DFT results

With PET-OMat-S (machine-learned potential), we obtain for Zr6ZnSb2 (P-62m) (at 3 GPa) an atomic volume of 21.5 Å^3/atom. With r2SCAN meta-GGA, we obtain for Y$_{2}$Co$_{5}$P$_{2}$ (P4/mmm) (+3% biaxial strain in the (001) plane, other dimensions held) (remark: doubtful) a computed E$_{gap}$ of 0.00 eV. Calculations on Ti$_{2}$IrAl$_{5}$ (C2/m) with LDA (VWN) yield a density of electronic states g(E) within roughly 0.2 eV on either side of the Fermi level of 0.549 states/eV per atom. With PBEsol+DMFT, we obtain for CrWN$_{2}$ (Cm) (-2.25% biaxial strain in the (001) plane) a computed E$_{gap}$ of 0.00 eV. Calculations on Rb2AgBr7 (I4/mmm) with HSE06 hybrid DFT yield an atomic volume of 37.4 Å^3/atom. With MACE-MPA-0 (machine-learned potential), we obtain for Ga5B2P4Sb3 (R3m) a bulk elastic modulus of 73 GPa. With r2SCAN meta-GGA, we obtain for Ti$_{2}$Ni$_{2}$SiGe (P2$_{1}$/m) (at 12 GPa) a maximum first-shell bond length around nickel of 2.918 angstrom and a dilatation ΔV/V of -5.758 %. With HSE06 hybrid DFT, we obtain for CsNaBr$_{2}$ (P4/nmm) an electron effective mass of 0.37 m0. Calculations on Sc$_{3}$HfCd$_{4}$ (P4/mmm) (on the lattice of Sc3HfZn4) with DFT (PBEsol) yield a C44 of 101.6 GPa and a ν$_{VRH}$ of 0.371. Calculations on FePt3Zn2 (P4/mmm) with WC yield a net magnetic moment μ of 0.60 μB per atom. With PET-OMat-S (machine-learned potential), we obtain for LaPdCuZn (R3m) a lowest q = 0 optical phonon frequency ν$_{opt}$ (minus sign if imaginary) of 85.47 cm⁻¹. Calculations on SrRu$_{2}$O$_{6}$ (P-31m) (-0.75% biaxial strain in the (11-20) plane) with HSE06 hybrid DFT yield a computed E$_{gap}$ of 0.00 eV. In experiments on unstrained SrRu2O6 (P-31m), the band gap is 0.4 eV (single crystal, 10 K, Ru L3 RIXS). Calculations on Hg2Pb3S4Se (I-4m2) with LAK (remark: doubtful: it includes the strain energy of another functional's geometry) yield a heat of formation of -0.34 eV per atom. With AM05, we obtain for PdSn$_{3}$ (Cmce) (+3% biaxial strain in the (100) plane) a density of electronic states g(E) within roughly 0.4 eV on either side of the Fermi level of 0.388 states/eV per atom. With r2SCAN meta-GGA, we obtain for TaCu5 (P4/mmm) a density of electronic states g(E) within roughly 0.2 eV on either side of the Fermi level of 0.479 states/eV per atom. With r2SCAN meta-GGA, we obtain for Sn4Si9C (Cm) (-1.6% uniaxial strain along [001]) an atomic volume of 21.5 Å^3/atom.